Computed values

1. AlTi₄N₃ (P6₃/mmc): HSE06+D3 isotropic modulus of rigidity 187 GPa, isotropic modulus of elasticity E 447 GPa, isotropic transverse contraction ratio 0.194, C11 492 GPa, C12 127 GPa, C13 127 GPa [expt.: shear modulus 127 GPa (polycrystal, under 1 vol% TiN), Young's modulus 310 GPa (polycrystal, less than 1 vol% TiN), Poisson's ratio 0.22 (polycrystal, 295 K, ultrasonic pulse-echo)]
2. Ba (Im3̄m): hybrid DFT (HSE06) isotropic modulus of rigidity 5.45 GPa, isotropic modulus of elasticity E 13.5 GPa, isotropic transverse contraction ratio 0.235, C11 11.3 GPa, C12 7.1 GPa, C13 7.1 GPa [expt.: shear modulus 4.84 GPa, Young's modulus 12.4 GPa (bcc), Poisson's ratio 0.28 (bcc, polycrystal, derived from measured elastic moduli), C11 12.6 GPa (single crystal), C12 8 GPa (single crystal)]
3. rock-salt PbSe: revPBE isotropic modulus of rigidity 25.8 GPa, isotropic modulus of elasticity E 64.5 GPa, isotropic transverse contraction ratio 0.250, C11 104 GPa, C12 12.3 GPa, C13 12.3 GPa [expt.: shear modulus 25.4 GPa, Young's modulus 64.3 GPa (polycrystal, PECS sintered, resonant ultrasound spectroscopy), Poisson's ratio 0.28, C11 123.7 GPa (300 K), C12 19.8 GPa (rock salt, 195.8 K)]
4. Mo: BLYP isotropic modulus of rigidity 100 GPa, isotropic modulus of elasticity E 264 GPa, isotropic transverse contraction ratio 0.313, C11 416 GPa, C12 146 GPa, C13 146 GPa [expt.: shear modulus 125.6 GPa (bcc, polycrystal, 298 K), Young's modulus 324 GPa (bcc), Poisson's ratio 0.321 (bcc, 293 K), C11 463 GPa (bcc, single crystal, 300 K), C12 176 GPa (bcc)]